{"compound": "Cr3Si", "space_group": "Pm-3n", "system": "-2% biaxial strain in the (111) plane", "method": "HSE", "volume [Å³ per atom]": 10.7, "experiment": "unstrained Cr3Si (Pm-3n): volume = 11.81 Å³/atom (diffraction)"}
{"compound": "Bi4Gd3LaY4", "space_group": "C2/m, #12", "method": "r²SCAN", "volume [Å³ per atom]": 30.1}
{"compound": "HgBr2", "space_group": "P3m1", "method": "vdW-DF3-opt1", "volume [Å³ per atom]": 29.0, "experiment": "HgBr2 (Cmc21): volume = 32.73 Å³/atom (diffraction)"}
{"compound": "AgCaInSi2", "space_group": "I-4m2, #119", "method": "rev-vdW-DF2", "volume [Å³ per atom]": 20.9}
{"compound": "MgY5", "space_group": "P-6m2, #187", "method": "PET-OMAD-S (machine-learned potential)", "volume [Å³ per atom]": 30.2}
{"compound": "ordered Ta0.125Nb0.875", "space_group": "P4/mmm, #123", "method": "r²SCAN", "volume [Å³ per atom]": 18.0}
{"compound": "Ba4OTe3", "space_group": "Pm-3m, #221", "method": "HSE12", "volume [Å³ per atom]": 39.4}
{"compound": "AlBiGaSb", "space_group": "I212121, #24", "method": "DFT-LDA", "volume [Å³ per atom]": 29.4}
{"compound": "As2Ba2Mg2O", "space_group": "I4/mmm, #139", "method": "GGA-PBEsol", "volume [Å³ per atom]": 23.2}
{"compound": "ordered MgS0.5Te0.5", "space_group": "R3m, #160", "method": "GGA-PBEsol", "volume [Å³ per atom]": 27.6}
{"compound": "AgInNi", "space_group": "F-43m, #216", "method": "HSE", "volume [Å³ per atom]": 18.5}
{"compound": "rubidium hexafluororuthenate(V) (RbRuF6)", "space_group": "R-3m, #166", "method": "HSE", "volume [Å³ per atom]": 17.4}
{"compound": "Bi2CsF7", "space_group": "Cmmm, #65", "system": "pressure: 5 GPa", "method": "DFT-LDA", "volume [Å³ per atom]": 17.5}
{"compound": "B1 strontia", "method": "HISS+SOC", "volume [Å³ per atom]": 16.9, "experiment": "volume = 17.01 Å³/atom (diffraction)"}
{"compound": "ordered Mg0.25Zn0.75Se", "space_group": "P-43m, #215", "method": "DFT-LDA", "volume [Å³ per atom]": 23.1}
{"compound": "Co2Ni2PdPt", "space_group": "Imm2, #44", "method": "EAM (force field)", "volume [Å³ per atom]": 12.2}
{"compound": "wurtzite-derived N3PZn2", "system": "-2% (010) biaxial strain", "method": "GGA-PBEsol", "volume [Å³ per atom]": 10.1}
{"compound": "AgLuPd2", "space_group": "C2/m, #12", "method": "r²SCAN+SOC", "volume [Å³ per atom]": 17.2}
{"compound": "WCoP", "space_group": "P-62m", "method": "r²SCAN", "volume [Å³ per atom]": 12.0}
{"compound": "GeHg2O4", "space_group": "Fddd, #70", "method": "GGA-PBEsol", "volume [Å³ per atom]": 14.7, "experiment": "volume = 14.35 Å³/atom (diffraction)"}
{"compound": "BaInSr2", "space_group": "P4mm, #99", "method": "DFT-LDA", "volume [Å³ per atom]": 41.7}
{"compound": "N2ScY", "space_group": "Pmmn, #59", "system": "+0.75% (001) biaxial strain", "method": "r²SCAN", "volume [Å³ per atom]": 13.2}
{"compound": "CsF5Sn2", "space_group": "I4/mmm, #139", "method": "r²SCAN+rVV10+SOC", "volume [Å³ per atom]": 18.0}
{"compound": "BiS3Sb", "space_group": "Pmn21, #31", "method": "r²SCAN+D3(BJ)", "volume [Å³ per atom]": 24.9}